Computed values

formula, space group, system, theory, remark, result, measured
dhcp Al, P63/mmc, -, PBE, -, density of states within about 0.2 eV of the Fermi energy 0.409 states/eV per atom; average electron speed at the Fermi level 13.03 10⁵ m/s, -
Sn2GaAgO6, "R3, No. 146", -, PBE, doubtful, density of states within about 0.2 eV of the Fermi energy 0.060 states/eV per atom, -
WC-type molybdenum mononitride, "P-6m2, No. 187", +1.6% equibiaxial strain in (0001), LDA, -, density of states within about 0.2 eV of the Fermi energy 0.534 states/eV per atom; average electron speed at the Fermi level 6.262 10⁵ m/s; strain energy 10.50 meV per atom; avg. in-plane stress (+ = tension) 10.76 GPa, -
NiSbSe4, "P2/m, No. 10", +1.5% equibiaxial strain in (001), PBEsol, -, density of states within about 0.2 eV of the Fermi energy 0.472 states/eV per atom; strain energy 2.169 meV per atom; avg. in-plane stress (+ = tension) 1.199 GPa, -
dimolybdenum nitride (Mo2N), "R-3m, No. 166", -, PBE, -, density of states within about 0.2 eV of the Fermi energy 0.585 states/eV per atom; average electron speed at the Fermi level 3.979 10⁵ m/s, -
Cu3AsSe4, "I-42m, No. 121", +1% equibiaxial strain in (001), LDA, -, density of states within about 0.2 eV of the Fermi energy 0.317 states/eV per atom; strain energy 0.944 meV per atom; avg. in-plane stress (+ = tension) 0.759 GPa, -
dhcp cobalt, -, -, PBE, -, density of states within about 0.2 eV of the Fermi energy 0.926 states/eV per atom; average electron speed at the Fermi level 3.243 10⁵ m/s; spin polarization near the Fermi level -67.00 %; highest spin magnetic moment among all atomic sites 1.667 μ_B, "Co (phase not stated): ordered moment = 1.71 μB (for Co, net of 3d and 4s parts, neutron diffraction)"
NdAlGe, I41md, -, LDA, -, density of states within about 0.2 eV of the Fermi energy 4.061 states/eV per atom; spin polarization near the Fermi level 91.84 %; highest spin magnetic moment among all atomic sites 3.081 μ_B, "ordered moment = 3.03 μB (tetragonal LaPtSi type, for Nd, 1.5 K, single crystal neutron diffraction)"
Ge5C3, "Cm, No. 8", -, PBE, -, density of states within about 0.2 eV of the Fermi energy 0.122 states/eV per atom, -
InLa3C, "Pm-3m, No. 221", -, PBEsol, -, density of states within about 0.2 eV of the Fermi energy 0.736 states/eV per atom, -
NiMnP, "P-62m, No. 189", -, rev-vdW-DF2, -, density of states within about 0.2 eV of the Fermi energy 0.638 states/eV per atom; spin polarization near the Fermi level -60.41 %; highest spin magnetic moment among all atomic sites 2.335 μ_B, -
Ge2Pb3C3Sn2, R3m, -, r2SCAN, -, density of states within about 0.2 eV of the Fermi energy 0.191 states/eV per atom, -
LaMnPS, P4/nmm, at 12 GPa, PW91, -, density of states within about 0.2 eV of the Fermi energy 0.437 states/eV per atom; spin polarization near the Fermi level -2.68 %; highest spin magnetic moment among all atomic sites 1.667 μ_B, -
NiAs-type aluminum phosphide, "P63/mmc, No. 194", "+1% (0001) biaxial strain, out-of-plane dimension fixed", r2SCAN, -, density of states within about 0.2 eV of the Fermi energy 0.110 states/eV per atom; strain energy 2.691 meV per atom; avg. in-plane stress (+ = tension) 2.594 GPa, -
NiFeRu2, "C2/m, No. 12", +1.2% equibiaxial strain in (001), PBE, -, density of states within about 0.2 eV of the Fermi energy 1.178 states/eV per atom; average electron speed at the Fermi level 3.489 10⁵ m/s; spin polarization near the Fermi level -6.48 %; highest spin magnetic moment among all atomic sites 2.178 μ_B, -
TiTaTe4, P-3m1, -, PBE+D3(BJ), -, density of states within about 0.2 eV of the Fermi energy 0.593 states/eV per atom, -
Ru2TaLi, "Fm-3m, No. 225", in the LiWRu2 lattice, PBE+SOC, -, density of states within about 0.2 eV of the Fermi energy 0.808 states/eV per atom; average electron speed at the Fermi level 3.883 10⁵ m/s, -
Cs2HgInBr6, P4/mmm, on the lattice of Cs2AuInBr6, PBEsol, doubtful, density of states within about 0.2 eV of the Fermi energy 0.099 states/eV per atom, -
BiPb, "P4/mmm, No. 123", -1% equibiaxial strain in (110), SCAN, -, density of states within about 0.2 eV of the Fermi energy 0.503 states/eV per atom; average electron speed at the Fermi level 11.29 10⁵ m/s, -
GaAlNSb, P-6m2, -, WC, -, density of states within about 0.2 eV of the Fermi energy 0.509 states/eV per atom; average electron speed at the Fermi level 3.765 10⁵ m/s, -
Ga3SbN4, "P-43m, No. 215", -, PBE, -, density of states within about 0.2 eV of the Fermi energy 0.255 states/eV per atom, -
ScZn2, I4/mmm, -, revTPSS, -, density of states within about 0.2 eV of the Fermi energy 0.720 states/eV per atom; average electron speed at the Fermi level 4.489 10⁵ m/s, -
Nb3W, "P2/m, No. 10", -, LDA, -, density of states within about 0.2 eV of the Fermi energy 1.016 states/eV per atom; average electron speed at the Fermi level 4.987 10⁵ m/s; G_Hill 45.72 GPa; aggregate Young's modulus Y (VRH) 128.5 GPa; ν_H 0.406; longitudinal sound speed in the polycrystalline material 5.000 km s⁻¹, -
SnFe2PbO6, "Fm-3m, No. 225", -, PBE, -, density of states within about 0.2 eV of the Fermi energy 0.380 states/eV per atom; spin polarization near the Fermi level 5.37 %; highest spin magnetic moment among all atomic sites 2.897 μ_B, -